How well do first-principles methods describe CeMgGa (P-62m)?

Volume
- calculated, r²SCAN: 24.76 Å³/atom
- measured: 24.79 Å³/atom (diffraction)